CuPt4Cr3 (space group P4/mmm, No. 123) / PBEsol (remark: not the ground state; without LO-TO splitting) / highest zone-center phonon frequency 319 cm-1
AuNiLa2Ge4 (space group Amm2, No. 38) / SevenNet-0 (machine-learned potential) / formation energy -0.76 eV/atom
ScVO3 (space group Pnma), +0.5% uniaxial strain along [010] / PBEsol / largest spin moment on one atom 1.507 μB / energy relative to the unstrained cell 0.152 meV/atom / uniaxial stress, positive in tension 0.849 GPa
SnZnMn6 (space group P-6m2, No. 187) / HSE06 (remark: not the ground state) / calculated band gap 0.00 eV
NiCs2H5 (space group P4/mmm, No. 123) / r2SCAN+rVV10 / volume 18.7 Å³/atom
chalcopyrite-type CuPN2 / r2SCAN / hole mass (harmonic mean over directions) 2.051 m_e
La4SbP2Te (space group P2/m, No. 10) / HSE06 / density of states within about 0.2 eV of the Fermi level 0.275 states/eV per atom / shear modulus (Hill average) 40.37 GPa / Young's modulus (Hill average) 101.0 GPa / Poisson's ratio (Hill average) 0.251 / longitudinal speed of sound in a polycrystal 4.550 km/s / transverse speed of sound in a polycrystal 2.623 km/s
WNb2Hf2C5 (space group R3m, No. 160), ε_biax = +1.6% in the (0001) plane / HSE12s / calculated band gap 0.00 eV
PbNiTeO6 (space group P312, No. 149) / PBEsol / volume 13.1 Å³/atom
GaFeMn6O2 (space group Fm-3m, No. 225), with the lattice vectors of Mn6FeGaN2 / PBEsol / density of states within about 0.2 eV of the Fermi level 0.821 states/eV per atom / spin polarisation near the Fermi level -2.56 % / largest spin moment on one atom 2.388 μB
RuNi2Pt2Pd (space group P4/mmm), +2% biaxial strain in the (001) plane, other dimensions held / LDA / density of states within about 0.2 eV of the Fermi level 1.663 states/eV per atom / spin polarisation near the Fermi level -35.09 % / largest spin moment on one atom 0.500 μB
C24H20O4 (space group P21/c) / r2SCAN+D3(BJ) / lattice constant c 18.20 Å / density 1.425 g/cm³ / mean distance to the nearest neighbour 1.159 Å / β of the conventional cell 126.1 ° / shortest distance from O to its first shell of neighbours 1.234 Å / longest distance from O to its first shell of neighbours 1.438 Å; vs experiment: a = 9.172, b = 6.048, c = 9.545 Å (290 K, synchrotron powder XRD, on the paper's own axes)
ZrNbSi2Bi2 (space group P4mm, No. 99) / WC / density of states within about 0.2 eV of the Fermi level 0.305 states/eV per atom
TiF3Cl (space group Pm-3m) / r2SCAN / density 3.728 g/cm³ / mean distance to the nearest neighbour 2.149 Å / lattice constant a 3.968 Å / mean distance from the Ti site to its 6 nearest neighbours 1.984 Å
Ga4NAs3 (space group P3m1, No. 156), with the lattice vectors of Ga4NP3 / r2SCAN+D3(BJ) / density of states within about 0.2 eV of the Fermi level 0.050 states/eV per atom
Ce3LuTe2SeS (space group Pm) / MACE-MPA-0 (machine-learned potential) / shear modulus (Hill average) 32.90 GPa / Young's modulus (Hill average) 83.28 GPa / Poisson's ratio (Hill average) 0.266 / longitudinal speed of sound in a polycrystal 3.751 km/s / transverse speed of sound in a polycrystal 2.119 km/s / elastic Debye temperature 233.2 K
HfPt2Ge2 (space group I4/mmm, No. 139) / r2SCAN / formation energy -0.41 eV/atom
MnPd2Co2 (space group I4mm, No. 107) / HISS / density of states within about 0.2 eV of the Fermi level 0.336 states/eV per atom / spin polarisation near the Fermi level -45.79 % / largest spin moment on one atom 4.104 μB
GaCoCrRu (space group F-43m, No. 216) / MACE-MPA-0 (machine-learned potential) / formation energy -0.14 eV/atom
PbLa2ZnO6 (space group R-3, No. 148) / HSE06 / volume 13.7 Å³/atom
NbTaN2 (space group Pmma, No. 51) / PBEsol+DMFT / calculated band gap 0.00 eV
H3Se2 (space group P1, No. 1), external pressure of 4 GPa / LDA / volume 12.3 Å³/atom
TiNiSi3 (space group Cmmm) / PBEsol (remark: without LO-TO splitting) / highest zone-center phonon frequency 544 cm-1
C10H10Cl2CdN6O2 (space group P-1, No. 2), +2.4% equibiaxial strain in (001), other strain components zero / r2SCANh / calculated band gap 3.69 eV
TiTaIrNi5 (space group Pmm2) / PBEsol / bulk modulus 243 GPa
TiCr4C5 (space group R-3m, No. 166) / PET-OMat-S (machine-learned potential) / elastic constant C44 186.0 GPa / Poisson's ratio (Hill average) 0.241 / longitudinal speed of sound in a polycrystal 9.047 km/s / transverse speed of sound in a polycrystal 5.282 km/s / elastic Debye temperature 845.8 K
CrFrTe2 (space group R-3m, No. 166) / DD-r2SCANH / calculated band gap 0.85 eV
Zr3CdC2 (space group P63/mmc, No. 194) / PET-OMat-S (machine-learned potential) / volume 16.7 Å³/atom
yttrium oxytelluride (space group I4/mmm, No. 139), ε_biax = +1% in the (110) plane / PBEsol (remark: without LO-TO splitting) / highest zone-center phonon frequency 519 cm-1
PZT 50/50 (space group Pmm2, No. 25), ε_biax = +1.5% in the (001) plane / PBE0 / calculated smallest direct gap 4.344 eV
TiScP2 (space group P4/mmm, No. 123) / OFR2 / density of states within about 0.2 eV of the Fermi level 0.487 states/eV per atom / mean Fermi velocity 4.790 10⁵ m/s
VCrPt6 (space group P4/mmm), -0.75% biaxial strain in the (001) plane / r2SCAN / lattice constant a 5.460 Å / lattice constant c 3.934 Å / density 18.03 g/cm³ / mean distance to the nearest neighbour 2.715 Å / shortest distance from Cr to its first shell of neighbours 2.730 Å / longest distance from Cr to its first shell of neighbours 2.771 Å